Computed values

According to PBEsol+D3(BJ), SrCO3 (space group R3m, #160) has a θD^el of 414.8 K.

At the PBEsol level, Al2O3 (space group Cmc2_1, #36) shows a volume of 13.3 Å³ per atom. Experimentally, Al2O3 (R-3c) has a volume of 8.50 Å³/atom (diffraction).

At the r2SCAN level, α-SrSiO3 (space group C2/c) (+0.8% biaxial strain in the (100) plane) (remark: without LO-TO splitting) shows an ω_max(Γ) of 1142 cm^-1.

At the PBEsol level, InGa2AlN2As2 (space group Pm) (remark: without LO-TO splitting) shows an ω_max(Γ) of 559 cm^-1.

At the SCAN+rVV10 level, InCuPt2 (space group Fm-3m, #225) shows a DOS near EF (about ±0.2 eV) of 0.428 states/eV per atom, a ⟨vF⟩ of 7.567 10⁵ m/s and a structural energy difference relative to the I4/mmm form of 109.6 meV per atom.

According to rVV10, In3Te4 (space group R-3m, #166) (+1.5% [1-100] uniaxial strain, lateral dimensions fixed) has a DOS near EF (about ±0.2 eV) of 0.283 states/eV per atom, an E(ε) − E(0) of 1.429 meV per atom and a uniaxial tensile stress (negative in compression) of 0.921 GPa.

At the r2SCAN level, Rh3PdBi8 (space group C2/m, #12) shows a crystallographic density Dx of 11.53 g/cm³, an avg. NN distance rNN of 2.893 Å, an a-axis length of 9.530 Å, a length of lattice vector b of 9.538 Å, a lattice parameter c of 7.028 Å and an interaxial angle β in the conventional cell of 109.7 °.

According to HSE06, LaMnNbO6 (space group P312) has a heat of formation of -2.72 eV/atom.

According to MACE-MPA-0 (machine-learned potential), MoW4Nb (space group C2/m, #12) (+1.5% uniaxial deformation along [010]) has an E(ε) − E(0) of 3.506 meV per atom and a uniaxial tensile stress (negative in compression) of 4.574 GPa.

According to HSE06, Zr2Al (space group I4/mcm) (on the lattice of Zr2Si) (remark: without LO-TO splitting) has an ω_max(Γ) of 403 cm^-1.

At the r²SCAN+D3(BJ)-ATM level, MgSiS3 (space group R-3) shows a hole effective mass (harmonic mean over directions) of 0.700 mₑ.

According to rVV10, Sn2SSeTe2 (space group P3m1) (remark: doubtful: it relaxed to a cell whose proportions differ from the given one's by over 8%) has a stiffness matrix element C33 of 41.31 GPa, a stiffness matrix element C44 of 9.00 GPa and a Poisson's ratio νH in the Hill approximation of 0.376.